DFT results

DFT-PBEsol predicts that Ruddlesden–Popper Sr3Ti2O7 in I4/mmm has a volume of 13 Å³/atom. Experimentally, it has a volume of 12.92 Å³/atom (diffraction).

r2SCAN+D4 gives MoI₂ (molybdenum(II) iodide) in Cmce, orthorhombic a spin moment of Mo of 0.00 μB.

an optimally tuned hybrid with spin-orbit coupling gives chalcopyrite CuGaSe2 in I-42d (on the r2SCAN structure) a calculated band gap of 1.4 eV. Measurements on it find a band gap of 1.68 eV (chalcopyrite, 300 K).

r2SCAN+rVV10, harmonic predicts that portlandite (hydrated lime) has a highest phonon at Γ with LO-TO splitting of 3803 cm⁻¹.

LAK predicts that TmNi2B2C in I4/mmm has a lattice constant a of 3.496 Å and a lattice constant c of 10.614 Å. Experiment gives it a = 3.487, c = 10.586 Å (295 K, neutron diffraction).

r2SCANh gives monoclinic tungstic oxide in P2₁/c, monoclinic a volume of 13 Å³/atom. Experiment gives WO3 (P21/c) a volume of 13.24 Å³/atom (diffraction).

r2SCANh gives Pb₃O₄ (lead tetroxide) in P4₂/mbc, tetragonal a lattice constant a of 8.893 Å and a lattice constant c of 6.588 Å. Measurements on it find a = 8.815, c = 6.563 Å (tetragonal).

revPBE gives monazite europium(III) phosphate a volume of 13 Å³/atom. Measurements on it find a volume of 11.73 Å³/atom (diffraction).

DFT-PBEsol gives BaFeF4 in Cmc21 (remark: in its own antiferromagnetic order) a net magnetic moment of 0.0 μB/atom.

rVV10 predicts that Ti4O7 in P-1 has a volume of 11 Å³/atom. Measurements on Ti4O7 (P-1) find a volume of 10.59 Å³/atom (diffraction).

vdW-DF3-opt2 predicts that Li2In2SiSe6 in Cc has a calculated band gap of 1.3 eV. When it is measured, the band gap is 2.54 eV (powder).

MS2 gives Bi1 Mn2 O5 in Pbam, orthorhombic an isotropic shear modulus of 75.2 GPa, an isotropic Young's modulus of 194 GPa, an isotropic Poisson's ratio of 0.291, an elastic constant C11 of 175 GPa, an elastic constant C12 of 112 GPa and an elastic constant C13 of 96.6 GPa.

AM05 predicts that scheelite-type BaMoO4 in I41/a has a volume of 17 Å³/atom. Measurements on BaMoO4 (I41/a) find a volume of 16.67 Å³/atom (298 K, diffraction).

revPBE predicts that RhSi (rhodium monosilicide) in P2₁/c, monoclinic has a volume of 14 Å³/atom. As measured, it has a volume of 13.04 Å³/atom (diffraction).

HSE06+D3 predicts that Pr2Te4O11 in C2/c has a volume of 15 Å³/atom. In experiments on it, the volume is 14.89 Å³/atom (diffraction).

DFT (LDA) gives Ag1 Gd1 Ge1 in P6̄2m, hexagonal a volume of 20 Å³/atom. Measurements on Ag1 Gd1 Ge1 (P-62m) find a volume of 20.92 Å³/atom (diffraction).

AM05 predicts that Gd1 Pd1 in Cmcm, orthorhombic has a lattice constant a of 3.715 Å, a lattice constant b of 10.535 Å and a lattice constant c of 4.515 Å. Experimentally, Gd1 Pd1 (Cmcm) has a = 3.736, b = 10.55, c = 4.548 Å (diffraction, on the paper's own axes).

PET-OMAD, Reuss's bound at 300 K, on a structure that the potential relaxed and DFT didn't predicts that orthorhombic aluminium tungstate has a bulk modulus of 59 GPa.

revPBE+D3 gives A15 Cr₃Ir (remark: in its own antiferromagnetic order) a net magnetic moment of 0.0 μB/atom.

SCAN gives Tb4GaSbS9 in Aea2 a lattice constant a of 13.498 Å, a lattice constant b of 13.841 Å and a lattice constant c of 14.093 Å. In experiments on Tb4GaSbS9 (Aea2), a = 13.53, b = 13.85, c = 14.05 Å (293 K, diffraction, on the paper's own axes).

vdW-DF2 gives Ce1 P12 Ru4 in Im3̄, cubic a spin moment of Ce of 0.00 μB.

vdW-DF3-opt2 predicts that In1 K1 Se2 in C2/c, monoclinic (remark: it relaxed far from the starting structure) has a lattice constant a of 11.488 Å, a lattice constant b of 11.443 Å, a lattice constant c of 15.560 Å and a cell angle β of 99.80 degrees.

AM05 gives B19 TiPd a spin moment of Ti of 0.00 μB.

vdW-DF2 predicts that Ru2TiSi in Fm-3m has a volume of 14 Å³/atom.